VHfS2Te2 (P-6m2) / rVV10 / bulk elastic modulus 39 GPa
SnCdK2O4 (I-4) / vdW-DF3-opt2 / harmonic mean of the directional hole effective masses 1.515 m_e
SnBePbTe3 (Imm2) / hybrid DFT (HSE06) / density of states within about 0.2 eV of the Fermi energy 0.083 states/eV per atom
Al2CoRu (Fm-3m) / r²SCAN+rVV10 / volume per atom 12.3 A^3/atom
hexagonal CdS, -2% uniaxial strain along [0001] / DFT (r2SCAN) / length of lattice vector a 4.192 Å / c-axis length 6.631 Å / density 4.755 g/cm^3 / mean nearest-neighbor separation 2.541 Å / shortest Cd–X distance (X in the first shell) 2.541 Å / largest Cd–ligand distance in the first coordination shell 2.542 Å [expt.: unstrained CdS (hexagonal, P63mc): a = 4.136, c = 6.713 Å, density = 4.82 g/cm³ (298 K)]
CsO (Cmce), +0.75% uniaxial strain along [010] / GAM / minimum optical phonon frequency ω_min at the Γ point (imaginary modes negative) 31.26 1/cm / average high-frequency dielectric constant 3.229 / zero-frequency electronic refractive index (directional average) 1.797
InSrCsBr6 (P312), on the lattice of CsSrInCl6 / DFT (PBEsol) / minimum optical phonon frequency ω_min at the Γ point (imaginary modes negative) -32.75 1/cm / average high-frequency dielectric constant 3.225 / zero-frequency electronic refractive index (directional average) 1.796 / birefringence n∥ − n⊥ relative to the optic axis -0.057
Pd3NiIr4Si4 (I-42m) / DFT (PBEsol) / density 12.82 g/cm^3 / mean nearest-neighbor separation 2.350 Å / length of lattice vector a 5.118 Å / c-axis length 12.45 Å / average Ir-site bond length (first coordination sphere) 2.305 Å
NiIrW2 (Pmm2) / DFT (r2SCAN) / electrical resistivity at 300 K 16.8 uOhm cm
AlGa2PAs2 (I-4m2), +1% uniaxial strain along [100] / GFN1-xTB (tight binding) / volume per atom 22.8 A^3/atom
GaAgBr4 (C2) / DFT (PBEsol) / volume per atom 32.1 A^3/atom
TiNiNaS4 (Cm), at 2.5 GPa / DFT (r2SCAN) / density of states within about 0.2 eV of the Fermi energy 0.592 states/eV per atom
Be2ZnMgSe4 (I-4) / SG4 / polycrystalline longitudinal sound velocity 4.981 km/s / aggregate shear-wave velocity VS 2.666 km/s / Debye temperature from elastic constants 325.9 K
PbGaAlTe4 (P4/nbm) / DFT (r2SCAN) / volume per atom 32.7 A^3/atom
rock-salt TaC (Fm-3m) / optB88-vdW / volume per atom 11.2 A^3/atom [expt.: volume = 11.04 Å³/atom (diffraction)]
TiAs (P6_3/mmc), +3% uniaxial strain along [11-20] / SevenNet-l3i5 (machine-learned potential) / E_strain 3.865 meV atom⁻¹ / applied uniaxial stress (σ > 0 for tension) 2.347 GPa